At the DFT-r2SCAN level, Al2Rh in P4/mmm (on the lattice of Al2Cu) shows a mean nearest-neighbour distance of 2.491 Å and a ⟨d⟩ from the Rh site to its 8 NNs of 2.491 Å. According to PET-OMat-S (machine-learned potential), CoPd3Si8 (cobalt palladium silicide) in R-3m (remark: doubtful: it relaxed to a cell whose proportions differ from the given one's by over 8%) has a frequency of the lowest Γ-point optical mode (negative values denote imaginary frequencies) of 41.64 cm^-1. At the DFT-PBEsol level, LiAlHf2O6 in Pmm2 shows an electron band mass of 0.49 m_0. At the PET-MAD-S 1.6 (machine-learned potential) level, MgGeCS in Pmm2 shows a mean atomic volume of 16.8 A^3/atom. At the LDA (VWN) level, WNb2C3 (tungsten niobium carbide) in P-3m1 (external pressure of 7.5 GPa) shows a N(E) within ~0.2 eV of E_F of 0.401 states/eV per atom. At the PET-OMat-S (machine-learned potential) level, Ta4Nb3C7 (tantalum niobium carbide) in R-3m (biaxial ε_∥ = -1%, (0001) plane) shows an energy relative to the unstrained structure of 3.587 meV per atom and a direction-averaged in-plane stress σ_ip (positive for tension) of -5.180 GPa. At the MACE-MPA-0 (machine-learned potential) level, Ba2MnNiO6 (barium manganese nickel oxide) in P4/mmm shows a shear modulus (VRH average) of 66.89 GPa, a Young's modulus E in the Hill approximation of 163.4 GPa, a single-crystal elastic constant C11 of 181.3 GPa, a single-crystal elastic constant C12 of 51.43 GPa, a single-crystal elastic constant C13 of 61.64 GPa and a single-crystal elastic constant C33 of 168.9 GPa. At the DFT-PBEsol level, WMo3N4 in P63mc shows a mean atomic volume of 9.9 A^3/atom. According to optB88-vdW, ordered BaSi1.5Ge0.5 in Imm2 (-1.5% strain applied along the [010] axis) has a mean atomic volume of 26.9 A^3/atom. At the TPSS level, Sr2HfSnO6 in I4/m shows a mean atomic volume of 13.6 A^3/atom. According to DFT-r2SCAN, RuGa3 intermetallic in P42/mnm has an E_form of -0.40 eV/atom. According to DFT (LDA), stannite Cu2ZnSnSe4 (-3% uniaxial deformation along [001], cell otherwise fixed) has an energy relative to the unstrained structure of 6.142 meV per atom and an axial stress under uniaxial loading (tensile positive) of -2.996 GPa. According to GLLB-SC, cubic perovskite BaSnO3 has a computed E_g of 3.01 eV. In experiments on BaSnO3 (Pm-3m), the band gap is 2.95 eV (cubic perovskite, single crystal, optical transmission). At the HSE06@PBE level, CdZn2S3 (cadmium zinc sulfide) in P3m1 (under biaxial strain of +1.6% in the (0001) plane, other dimensions fixed) shows a computed lowest direct bandgap of 2.463 eV. According to DFT-r2SCAN, ordered Cd0.5Hg0.5S0.25Se0.25Te0.5 in Pmm2 has an E_form of -0.41 eV/atom. At the DFT-HSE06 level, a two-dimensional structure of Pt3S3Te2Se (in-plane ε_xx = ε_yy = +1%) shows a computed lowest direct bandgap of 1.916 eV. According to DFT-PBEsol, IrPS in Pmn21 has an electron band mass of 0.44 m_0. According to DFT-PBE, LiC (lithium carbide) in Immm (biaxial ε_∥ = -1.5%, (100) plane) has a computed lowest direct bandgap of 3.628 eV. According to DFT-PBEsol, CuMnO2 in P-1 (+4.5% biaxial strain in the (001) plane) has a maximum local spin moment of 3.549 Bohr magnetons, an energy relative to the unstrained structure of 22.68 meV per atom and a direction-averaged in-plane stress σ_ip (positive for tension) of 7.142 GPa. Measurements on unstrained CuMnO2 (triclinic, magnetically ordered, P-1) find an ordered moment of 3.05 μB (powder, for Mn, earlier neutron diffraction). According to LAK, ordered W0.5Mo0.5Si2 in P2 (biaxial ε_∥ = +1.5%, (100) plane) has an energy relative to the unstrained structure of 9.524 meV per atom and a direction-averaged in-plane stress σ_ip (positive for tension) of 7.461 GPa. At the DFT (LDA) level, YS (yttrium sulfide) in Fm-3m (in the YSe lattice) shows a N(E) within ~0.2 eV of E_F of 0.485 states/eV per atom and a mean Fermi velocity ⟨v_F⟩ of 8.331 10⁵ m/s. At the DFT-PBE level, double perovskite Sr2MgWO6 in I4/m (external pressure of 20 GPa) shows a computed E_g of 3.18 eV. In the lab, Sr2MgWO6 (I4/m) at ambient pressure shows an optical gap of 3.6 eV (onset of absorption, approximate). At the DFT-PBEsol level, Zr3SiO8 in P2/m shows a hole effective mass (harmonic mean over directions) of 2.040 m_0. According to PW91, V6GaSn intermetallic in Pm-3 (non-spin-polarized) (remark: doubtful: it includes the strain energy of another functional's geometry) has a relative energy vs. FM start of 4.29 meV per V atom.